Calculated properties

When CaMo2O4 (space group Pnma) is calculated with hybrid DFT (HSE06), the sizes of the largest moments within atomic spheres (Mo) is 1.61 μB.
We ran hybrid DFT (HSE06) on Cl6NaNiRb2 (space group P-3m1) and found that its sizes of the largest moments within atomic spheres (Ni) is 1.38 μB.
When CaFe$_2$Cl$_8$ (space group No. 15) is calculated with hybrid DFT (HSE06), the sizes of the largest moments within atomic spheres (Fe) is 3.91 μB and the sizes of the largest moments within atomic spheres (Cl) is 0.19 μB.
We ran hybrid DFT (HSE06) on Cs$_2$VCl$_6$ (space group No. 139) and found that its sizes of the largest moments within atomic spheres (V) is 0.95 μB.
When KV(SO$_4$)$_2$ (space group No. 12) is calculated with hybrid DFT (HSE06), the sizes of the largest moments within atomic spheres (V) is 1.57 μB.
We ran hybrid DFT (HSE06) on TiTa$_2$O$_6$ (space group No. 136) and found that its sizes of the largest moments within atomic spheres (Ti) is 1.16 μB.
When RbLiCoCl$_4$ (space group No. 11) is calculated with hybrid DFT (HSE06), the sizes of the largest moments within atomic spheres (Co) is 2.58 μB.
We ran hybrid DFT (HSE06) on C$_{10}$H$_{14}$F$_6$N$_2$O$_4$V$_2$ (space group No. 2) and found that its sizes of the largest moments within atomic spheres (V) is 0.72 μB and its sizes of the largest moments within atomic spheres (O) is 0.10 μB.
We ran hybrid DFT (HSE06) on Fe$_2$O(PO$_4$) (space group No. 62) and found that its sizes of the largest moments within atomic spheres (Fe) is 3.93 μB. When it is measured, the ordered moment is 4.22 μB (for Fe, the larger of two iron sites, at 12.1 K).
We ran hybrid DFT (HSE06) on SrCrF4 (space group I4/mcm) and found that its sizes of the largest moments within atomic spheres (Cr) is 3.09 μB.
When Sr$_2$FeWO$_6$ (space group No. 2) is calculated with hybrid DFT (HSE06), the sizes of the largest moments within atomic spheres (Fe) is 3.49 μB. Measurements on Sr2FeWO6 (P21/c) find an ordered moment of 3.86 μB (for Fe, 10 K, neutron powder diffraction).
We ran hybrid DFT (HSE06) on MnBO$_3$ (space group No. 11) and found that its sizes of the largest moments within atomic spheres (Mn) is 3.33 μB.
When RbKCuF$_4$ (space group No. 63) is calculated with hybrid DFT (HSE06), the sizes of the largest moments within atomic spheres (Cu) is 0.83 μB.
When Fe3O2(BO3) (space group Pnma) is calculated with hybrid DFT (HSE06), the sizes of the largest moments within atomic spheres (Fe) is 4.01 μB and the sizes of the largest moments within atomic spheres (O) is 0.10 μB. In experiments on it, the ordered moment is 3.9 μB (low-temperature charge-ordered ludwigite, doubled c, for Fe, 10 K, neutron powder diffraction).
When Mg3ScS4 (space group I4/mmm) is calculated with hybrid DFT (HSE06), the sizes of the largest moments within atomic spheres (Sc) is 0.38 μB.
We ran hybrid DFT (HSE06) on FeB2O4 (space group P-1) and found that its sizes of the largest moments within atomic spheres (Fe) is 3.49 μB.
When Ca$_3$Co$_2$O$_6$ (space group No. 15) is calculated with hybrid DFT (HSE06), the sizes of the largest moments within atomic spheres (Co) is 3.03 μB and the sizes of the largest moments within atomic spheres (O) is 0.15 μB. In experiments on Ca3Co2O6 (trigonal, R-3c), the ordered moment is 5.25 μB (single crystal, for Co, magnetometry).
When Mg$_2$Ni$_2$RhO$_6$ (space group No. 12) is calculated with hybrid DFT (HSE06), the sizes of the largest moments within atomic spheres (Ni) is 1.67 μB and the sizes of the largest moments within atomic spheres (Rh) is 0.61 μB.
We ran hybrid DFT (HSE06) on Ba3CeMn2O9 (space group P-3m1) and found that its sizes of the largest moments within atomic spheres (Mn) is 2.65 μB.
When MgCo$_4$(P$_2$O$_7$)$_4$ (space group No. 1) is calculated with hybrid DFT (HSE06), the sizes of the largest moments within atomic spheres (Co) is 3.14 μB and the sizes of the largest moments within atomic spheres (O) is 0.39 μB.
When TlBiCoF$_6$ (space group No. 143) is calculated with hybrid DFT (HSE06), the sizes of the largest moments within atomic spheres (Co) is 2.65 μB.
We ran hybrid DFT (HSE06) on Sr$_3$TiVO$_7$ (space group No. 107) and found that its sizes of the largest moments within atomic spheres (V) is 0.76 μB.
When AgCuIrF$_6$ (space group No. 102) is calculated with hybrid DFT (HSE06), the sizes of the largest moments within atomic spheres (Cu) is 0.82 μB.
We ran hybrid DFT (HSE06) on double perovskite LiLa$_2$IrO$_6$ and found that its sizes of the largest moments within atomic spheres (Ir) is 0.88 μB and its sizes of the largest moments within atomic spheres (O) is 0.18 μB.
When MnSnI4 (space group C2/m) is calculated with hybrid DFT (HSE06), the sizes of the largest moments within atomic spheres (Mn) is 4.64 μB.
We ran hybrid DFT (HSE06) on Mn$_5$(HAsO$_4$)$_2$(AsO$_4$)$_2$·10H$_2$O (space group No. 2) and found that its sizes of the largest moments within atomic spheres (Mn) is 4.32 μB.
When K$_2$LiMnCl$_5$ (space group No. 36) is calculated with hybrid DFT (HSE06), the sizes of the largest moments within atomic spheres (Mn) is 4.40 μB.
When Sn$_2$NbCl$_8$ (space group No. 12) is calculated with hybrid DFT (HSE06), the sizes of the largest moments within atomic spheres (Nb) is 0.61 μB.
When Rb2Cu3NiF12 (space group R-3m) is calculated with hybrid DFT (HSE06), the sizes of the largest moments within atomic spheres (Ni) is 1.74 μB, the sizes of the largest moments within atomic spheres (Cu) is 1.17 μB and the sizes of the largest moments within atomic spheres (F) is 0.16 μB.
We ran hybrid DFT (HSE06) on Ca3Ni2O6 (space group I4/mmm) and found that its sizes of the largest moments within atomic spheres (Ni) is 0.83 μB and its sizes of the largest moments within atomic spheres (O) is 0.17 μB.
We ran hybrid DFT (HSE06) on Sr$_2$RuTaO$_6$ (space group No. 225) and found that its sizes of the largest moments within atomic spheres (Ru) is 0.63 μB.
We ran hybrid DFT (HSE06) on Na$_3$Fe$_2$(PO$_4$)$_3$ (space group No. 15) and found that its sizes of the largest moments within atomic spheres (Fe) is 4.04 μB.